First-principles data

| Formula | Symmetry | System | Theory | Remark | Result | expt. |
|---|---|---|---|---|---|---|
| I<sub>12</sub>OsS<sub>2</sub> | C2/m, monoclinic | - | rVV10 | - | G<sub>H</sub> 4.15 GPa; Hill Young's modulus E<sub>H</sub> 11.25 GPa; ν (Hill average) 0.354 | - |
| CrCu<sub>3</sub> | Pm-3m, cubic | using the CrIr<sub>3</sub> cell parameters | LAK | - | calculated VBM–CBM gap 0.0 eV | - |
| GeN<sub>8</sub>PbSi<sub>4</sub> | I-4, tetragonal | - | DFT-PBEsol | - | calculated VBM–CBM gap 1.8 eV | - |
| RuTi<sub>7</sub> | I4/mmm, tetragonal | - | DFT-HSE06 | - | calculated VBM–CBM gap 0.0 eV | - |
| NbO<sub>4</sub>P | C2/c, monoclinic | - | DFT-PBEsol | without LO-TO splitting | maximum zone-center phonon frequency (no LO-TO splitting) 986 cm^-1 | - |
| CuScSeTe | R3m | -4.5% uniaxial strain along [11-20] | DFT-r2SCAN | - | volume 27 Å³ per atom | - |
| Ge<sub>8</sub>MoRu<sub>6</sub>W | R3, rhombohedral | - | DFT-PBEsol | - | density of states N(E) averaged over approximately E<sub>F</sub> ± 0.4 eV 0.610 states/eV per atom | - |
| Ru<sub>4</sub>SiV<sub>2</sub>Zn | P4/nmm, tetragonal | +4.5% biaxial strain parallel to (100), zero out-of-plane strain | DFT-r2SCAN | - | average nearest-neighbor distance 2.558 Å; distance from zinc to the closest atom in its first coordination shell 2.652 Å; distance from Zn to its farthest first-shell neighbor 3.081 Å | - |
| MnRbSb | P4/nmm, tetragonal | - | DFT (LDA) | - | volume 28 Å³ per atom | volume = 31.60 Å³/atom (diffraction) |
| Al2ClBr5 | Pm | - | r²SCAN+D3(BJ) | - | ΔH<sub>f</sub> -1.4 eV atom⁻¹ | - |
| TiTaIrNi5 | Pmm2 | -1% biaxial strain in the (010) plane | PET-OMat-S (machine-learned potential) | - | strain energy 2.778 meV per atom; mean biaxial stress (tension positive) -3.602 GPa | - |
| Al<sub>4</sub>CdSSb<sub>4</sub> | R3m, rhombohedral | - | DFT-HSE06 | - | ΔH<sub>f</sub> -0.4 eV atom⁻¹ | - |